compound  symmetry  case  experiment  method  remark  result
TaMoW2  Fm-3m  on the lattice of TaNbW2  -  r²SCAN  -  density of states within about 0.2 eV of the Fermi energy 0.377 states/eV per atom; average band velocity magnitude at E_F 7.873 10⁵ m/s; polarization-averaged intraband plasma energy 6.896 eV; directionally averaged resistivity–mean free path product 9.291 10⁻¹⁶ Ω m²
PbGe2Si5  Pmm2  -  -  r²SCAN  -  mass density 4.481 g/cm3; avg. NN distance r_NN 2.429 Å; lattice parameter along the a axis 3.995 Å; length of lattice vector b 4.000 Å; unit cell dimension c 11.43 Å; Pb-site bond length averaged over the 4 nearest neighbours 2.606 Å
ordered SrCd2Al0.5In0.5Si  C2  at 0.5 GPa  -  PET-OMAD-S (machine-learned potential)  without LO-TO splitting  highest Γ-point phonon frequency 323 cm⁻¹
ordered Cd0.125Zn0.875S0.625Se0.375  P3m1  -  -  r²SCAN  -  average volume per atom 21.4 Å³ per atom
ordered In0.25Ga0.5Al0.25Sb  Amm2  -  -  LDA  -  average volume per atom 29.4 Å³ per atom
SrLaCu2As2  P-3m1  -  -  r²SCAN  -  E_f -1.01 eV atom⁻¹
V5MoNi2  P-4m2  -  -  PET-OMat-S (machine-learned potential)  -  transverse elastic wave velocity in the polycrystal 3.518 km s⁻¹; Debye temperature from elastic wave velocities 497.5 K
GeSi5C5Sn  P3m1  at 10 GPa  -  GFN1-xTB (tight binding)  -  lowest optical phonon frequency at Γ (imaginary shown as negative) 64.65 cm⁻¹
Ti3VAl2N2  P3m1  -  -  LDA  doubtful: it includes the strain energy of another functional's geometry  E_f -1.31 eV atom⁻¹
K2NaIrF6  Fm-3m  -  -  r²SCAN  -  theoretical direct band gap 2.884 eV
In3GaAl2Sb6  P3m1  -  -  vdW-DF-C09  doubtful: it includes the strain energy of another functional's geometry  E_f -0.06 eV atom⁻¹
PdO2F  C2221  -  -  SevenNet-0 (machine-learned potential)  -  average volume per atom 11.5 Å³ per atom
L12 MnNi3  Pm-3m  -  -  PET-OMat-S (machine-learned potential)  -  lowest optical phonon frequency at Γ (imaginary shown as negative) 211.3 cm⁻¹
Mn3Co4Zn  R-3m  -  -  r²SCAN  -  magnetic moment 1.86 μ_B/atom
K2NiF4-type Ca2SiO4  I4/mmm  -  Ca2SiO4 (P21/c): volume 12.33 Å³/atom (diffraction)  PET-OMat-S (machine-learned potential)  -  average volume per atom 10.9 Å³ per atom
Ga6P5Sb  P3m1  -  -  PET-OMat-S (machine-learned potential)  without LO-TO splitting  highest Γ-point phonon frequency 362 cm⁻¹
W2CoIr3  R-3m  -  -  PBEsol  not the ground state; without LO-TO splitting  highest Γ-point phonon frequency 380 cm⁻¹
AgCu2AsO4  I-42m  -  -  HISS  doubtful: it relaxed to a cell whose proportions differ from the given one's by over 8%  theoretical direct band gap 1.588 eV
LiSrIrH6  F-43m  -  -  SevenNet-l3i5 (machine-learned potential)  -  average volume per atom 11.0 Å³ per atom
TaVN2  P-6  -  -  r²SCAN  -  mass density 10.32 g/cm3; avg. NN distance r_NN 1.981 Å; lattice parameter along the a axis 5.061 Å; unit cell dimension c 5.656 Å; avg. 1NN shell distance (V site) 2.006 Å
BaGaNbO5  C2/c  -  -  vdW-DF-cx  -  hole eff. mass (directional harmonic avg.) 2.730 mₑ
rhombohedral BaTiO3  R3m  under uniaxial strain of +1.5% in the [11-20] direction  unstrained BaTiO3 (tetragonal, P4mm): smallest direct gap 3.05 eV (single crystal, 298 K, from k^2 extrapolation, optical absorption edge)  BEEF-vdW  -  theoretical direct band gap 3.006 eV
NiCu2Al  P4/mmm  -  -  PBEsol  -  directionally averaged resistivity–mean free path product 7.620 10⁻¹⁶ Ω m²; basal-plane ρλ 7.435 10⁻¹⁶ Ω m²; c-axis resistivity–mean free path product 8.019 10⁻¹⁶ Ω m²; ν (Hill average) 0.328
Hf2VS3Te3  P3m1  -  -  r²SCAN+rVV10  -  density of states within about 0.2 eV of the Fermi energy 0.396 states/eV per atom; spin polarization ratio near the Fermi energy 54.71 %; highest spin moment of any atom 1.608 μ_B